Calculated properties

| formula | symmetry | case | lab value | theory | calculated energy gap [eV] |
|---|---|---|---|---|---|
| IrCuZnGa | I-4m2, no. 119 | - | - | HSE06 | 0.00 |
| BaLaNi2Bi2 | P-3m1, no. 164 | - | - | revTPSS | 0.00 |
| W | Im-3m | +0.5% uniaxial strain along [111] | unstrained W (Im-3m): band gap = 0 eV (a metal, no gap) | r2SCAN | 0.00 |
| ZnInAsSe | R3m | - | - | HSE06 | 0.98 |
| SrZn2O3 | Immm, no. 71 | -1.5% biaxial strain in the (001) plane | - | RS-DDH | 3.38 |
| Ag2WS4 | I-42m | on the lattice of Ag2WSe4 | - | DD-r²SCANH | 2.65 |
| ordered TiTa0.5Nb1.5 | Cmmm, no. 65 | on the lattice of Ti2TaMo3 | - | HSE06 | 0.00 |
| NbPdGe | I4/mmm | - | - | PBEsol | 0.00 |
| HfPtHg | P21/m, no. 11 | - | - | HSE06 | 0.00 |
| CdZn4S5 | R3m | +1.8% shear strain between [0001] and [11-20] | CdZn4S5 (alloy, F-43m): band gap = 3.25 eV (film, 190 nm, optical absorption) | HSE06 | 2.70 |
| Ca2Al2Se5 | P-3m1, no. 164 | +1.5% biaxial strain in the (0001) plane, other dimensions held | - | rVV10 | 0.43 |
| B2 TiRu | - | +6.75% shear strain between [001] and [110] | unstrained TiRu (B2, Pm-3m): band gap = 0 eV (a metal, no gap) | HSE06 | 0.00 |
| ZrInSn | Cmcm, no. 63 | - | - | HSE12s | 0.00 |
| HfCoAl5 | P4/mmm | - | - | HISS | 0.00 |
| Sc6TaVO2 | Fm-3m, no. 225 | - | - | HSE12s | 0.00 |
| wurtzite cadmium(II) telluride | - | - | CdTe (P63mc): band gap = 1.47 eV (film, UV-Vis absorption) | GLLB-SC | 1.37 |
| VInSbF6 | P3, no. 143 | +1% biaxial strain in the (0001) plane | - | HSE06 | 2.58 |
| cubic zirconium oxide | - | - | band gap = 5.8 eV (cubic fluorite, indirect) | DD-r²SCANH | 5.55 |
| SnPbSi2O8 | C2/m | - | - | HSE06 | 2.71 |
| RuPdNi2 | P4/mmm | on the lattice of MnPdNi2 | - | LDA | 0.00 |
| Li2AuSi | F-43m, no. 216 | - | - | LDA | 0.00 |
| TaCo2In | Fm-3m, no. 225 | - | - | r2SCAN | 0.00 |
| C2Cl4S2 | P21/c, no. 14 | at 3 GPa | - | evGW0@PBEsol | 4.99 |
| Mg2Cu3S4Te | R3m | -3% uniaxial strain along [0001] | - | rVV10 | 0.00 |
| Sc3NiCu2 | Cmmm, no. 65 | at 4 GPa | - | PBEsol | 0.00 |
| NbNiCuAl | F-43m, no. 216 | - | - | r2SCAN | 0.00 |
| TiAu3 | P4/mmm, no. 123 | - | - | vdW-DF3-opt2 | 0.00 |
| Mg3Pt2Au | P4/mmm, no. 123 | -1.5% biaxial strain in the (110) plane | - | HSE06 | 0.00 |
| K2LiScI2Br4 | I4/m, no. 87 | -0.75% biaxial strain in the (110) plane | - | rMS-RPBEl | 3.29 |
| Cd6SeS3Te2 | C2, no. 5 | +2.4% shear strain between [100] and [010] | - | HSE06 | 1.38 |
| Be2Zn3CdSe2Te4 | C2, no. 5 | -1% uniaxial strain along [100] | - | PBEsol0 | 2.64 |
| BaS (barium sulphide) | P63/mmc, no. 194 | - | BaS (NaCl type, Fm-3m): band gap = 3.81 eV (single crystal, 2 K, indirect, X conduction band to Γ valence band) | rSCAN | 2.22 |